Simulation summary

chalcopyrite InAgSe2, +2% biaxial strain in the (001) plane, other dimensions held | DFT (LDA) (remark: without LO-TO splitting) | top optical phonon 198 cm-1; vs expt.: unstrained InAgSe2 (I-42d): highest zone-centre phonon = 219 cm⁻¹ (single crystal, polarised far-infrared reflectivity at room temperature)
In3Ga2AlN6 (P3m1) | PET-OMat-S (machine-learned potential) (remark: without LO-TO splitting) | top optical phonon 741 cm-1
CeAl4 (I4/mmm) | DFT-PBEsol (remark: without LO-TO splitting) | top optical phonon 406 cm-1
orthorhombic PtIrSi2 (No. 26) | PET-OMat-S (machine-learned potential) (remark: without LO-TO splitting) | top optical phonon 424 cm-1